First-principles data

r2SCAN meta-GGA predicts that trigonal AlSiCN [P3m1] has a κ_ph,a (300 K, r2SCAN BTE) of 334.45 W m⁻¹ K⁻¹, a κ_L along b at room temperature (r2SCAN, phonon BTE) of 334.45 W m⁻¹ K⁻¹, a κ_L along c at room temperature (r2SCAN-BTE) of 231.82 W m⁻¹ K⁻¹, a Λ_50 at room temperature (phonon BTE, r2SCAN) of 462.3 nm, an average LTC at room temperature excluding isotope scattering, from r2SCAN Boltzmann transport calculations of 308.05 W m⁻¹ K⁻¹ and a 4-phonon to total scattering rate ratio for heat-carrying modes (phonon BTE, r2SCAN, 300 K) of 1.6 %.
r2SCAN meta-GGA predicts that the (11-22) surface of BaBi2O6 [P-31m] has a surface energy per unit area of 0.78 J/m^2.
r2SCAN meta-GGA gives the monoclinic YBa2F7(001) surface [C2/c] a surface energy per unit area of 0.54 J/m^2.
r2SCAN+rVV10 predicts that monoclinic SnZnCu2Te3Se [Cm] has a Λ_50 at room temperature (phonon BTE, r2SCAN) of 136.3 nm and a 4-phonon to total scattering rate ratio for heat-carrying modes (phonon BTE, r2SCAN, 300 K) of 15.0 %.
r2SCAN meta-GGA gives monoclinic Fe3Mn2 [C2/c] a crystal density of 6.94 g/cm3, an energy above the convex hull of competing phases of 175 meV per atom, an atomisation energy per atom of 3.92 eV per atom and a DOS(E_F) of 0.56 per eV per atom.
DFT (PBEsol) gives tetragonal MgBa4 [I4/mmm] an atomic volume of 51.0 Å3/atom.
r2SCAN+DMFT at 600 K with a fixed double counting, paramagnetic, with an assumed rate for phonons gives orthorhombic V2NbS [Cmcm] (remark: with mostly assumed scattering) a dc resistivity ρ at T = 600 K (DMFT) of 45 μΩ·cm and a Seebeck coefficient S at T = 600 K from dynamical mean-field theory of 6.5 μV K⁻¹.
Experiment gives In2ZnSe4 (I-4) a volume of 26.60 Å³/atom (diffraction). r2SCAN+rVV10 gives tetragonal In2ZnSe4 [I-4] an atomic volume of 26.8 Å3/atom.
r2SCAN meta-GGA gives orthorhombic Fe4ErGe2 [Pnnm] (remark: 4f moments left out) a maximum local moment m_max of 2.68 μ_B, a net magnetization of 1.09 T, a magnitude of the spin polarization at the Fermi level of 14 % and an E(lowest non-FM order) − E(FM) of 19 meV per magnetic atom.
r2SCAN meta-GGA gives tetragonal NbP [I41md] an atomic volume of 16.0 Å3/atom.
Meep, on r2SCAN gives cubic RuCo2 [Fd-3m] a dense L/S contrast of the mask of 93.1 % and a mask ΔBF between two pitches of 15.0 nm.
r2SCAN meta-GGA predicts that KNaGdTaO5 [P4/nmm] has a crystal density of 6.05 g/cm3, an energy above the convex hull of competing phases of -12 meV per atom and an atomisation energy per atom of 6.09 eV per atom.
Boltzmann equation in the hybrid HSE06 predicts that monoclinic ScBiCa2O6 [P21/c] has a HSE06 BTE fraction of phonon thermal conductivity arising from intermode tunneling at room temperature of 12.82 %, a lattice thermal conductivity anisotropy κ_max/κ_min at room temperature (HSE06) of 1.18, a smallest principal value of the lattice thermal conductivity tensor at room temperature (HSE06) of 3.87 W m⁻¹ K⁻¹, a mean relative phonon linewidth at room temperature (HSE06) of 2.6 % and an average lattice thermal conductivity at room temperature from the Boltzmann transport equation (HSE06) of 4.13 W m⁻¹ K⁻¹.
r2SCANh predicts that tetragonal MgLiBN2 [I-4m2] has an electronic dielectric constant of 2.94, a wavenumber of the lowest optical phonon at the Γ point of 260 cm-1 and a maximum zone-center phonon frequency with LO-TO splitting of 1884 cm-1.
a Pourbaix diagram (r2SCAN, with tabulated energies of ions and oxides) gives orthorhombic GaNi2Dy6 [Immm] (pH: 7) an aqueous decomposition free energy ΔG_pbx at 1.23 V and pH 7 of 7.20 eV per atom, a proportion of atoms other than O and H forming aqueous or gaseous species at 1.23 V and pH 7 of 83 % and a Pilling–Bedworth ratio for the O-containing solids formed at pH 7 and 1.23 V of 0.2.
r2SCAN meta-GGA predicts that rhombohedral Nb3Li3TeO12 [R3] (remark: without LO-TO splitting) has a top zone-centre optical mode of 908 cm-1.